Calculated properties

Formula; Space group; Case; Method; Remark; Highest optical phonon frequency at Γ [cm^-1]; expt.
KCdI3; Pm-3m, no. 221; at 6 gigapascals; PBEsol; without LO-TO splitting; 194; -
ScCu2GaO4; P-3m1, no. 164; -; MACE-MPA-0 (machine-learned potential); without LO-TO splitting; 680; -
YRh3C; Pm-3m, no. 221; [111] axis strained uniaxially by +1.5%; r²SCAN+D3(BJ); without LO-TO splitting; 339; -
vacancy-ordered double perovskite Cs2SnCl6; Fm-3m; -; LDA; without LO-TO splitting; 291; highest zone-centre phonon 308 cm⁻¹ (vacancy-ordered double perovskite, powder, Raman spectroscopy)
Pd5CaSe; P4/mmm; -; MACE-MPA-0 (machine-learned potential); without LO-TO splitting; 200; -
zinc-blende CdTe; F-43m; +0.5% biaxial strain in the (110) plane; PBE; without LO-TO splitting; 135; unstrained CdTe (F-43m): highest zone-centre phonon 141 cm⁻¹ (Raman scattering)
Ga2AlSb3; P3m1; -; PBEsol; without LO-TO splitting; 323; -
AuIn; P4/mmm; +3% uniaxial strain along [001]; PBEsol; without LO-TO splitting; 94; -
Ta2ZnSn; Pmmm, no. 47; biaxial ε∥ = -0.8%, (001) plane; PBE; without LO-TO splitting; 198; -
InTe; P63/mmc; -; PBEsol+D3(BJ); without LO-TO splitting; 210; -
Sc3AlN4; C2/m, no. 12; -; PBE; without LO-TO splitting; 653; -
Ba2InVO6; P4/mmm, no. 123; -; PBEsol; without LO-TO splitting; 733; -
WSSe; -; free-standing 2D crystal, uniaxially strained in-plane by +3%, normal to a shortest lattice vector, remaining dimensions unchanged; PBEsol; without LO-TO splitting; 404; -
RbCdSb; P4/nmm, no. 129; biaxial ε∥ = +1.2%, (001) plane; r2SCAN; without LO-TO splitting; 135; -
hcp Mn; -; -; MACE-MPA-0 (machine-learned potential); without LO-TO splitting; 135; -
KAlNb2O6; P4/mmm, no. 123; -; PBE; without LO-TO splitting; 708; -
SnGe3; P3m1, no. 156; [1-100], [11-20] shear strain component = +4.5%; PET-MAD-S 1.6 (machine-learned potential); without LO-TO splitting; 273; -
PdAs2; I4/mmm, no. 139; biaxial ε∥ = +2.4%, (001) plane; PBE+D3(BJ); without LO-TO splitting; 160; -
Ga4TeSeS2; Fmm2, no. 42; -; SevenNet-0 (machine-learned potential); without LO-TO splitting; 334; -
AlB2-type NbB2; P6/mmm; +2% uniaxial strain along [0001]; PBEsol; without LO-TO splitting; 823; -
w-AlN; -; -; PBE; without LO-TO splitting; 708; AlN (F-43m): highest zone-centre phonon 646 cm⁻¹ (film, infrared spectroscopic ellipsometry)
SiGe; P-6m2, no. 187; [11-20] axis strained uniaxially by -1%; PET-OMat-S (machine-learned potential); without LO-TO splitting; 449; Si0.5Ge0.5 (diamond-type random alloy, Fd-3m): highest zone-centre phonon 490 cm⁻¹ (film, 300 K, Raman scattering)
AgLiO; P4/mmm, no. 123; at 2.5 gigapascals; r2SCAN; "doubtful; without LO-TO splitting"; 588; -
alpha-Ti; P63/mmc, no. 194; biaxial ε∥ = -1.6%, (0001) plane; r2SCAN; without LO-TO splitting; 181; -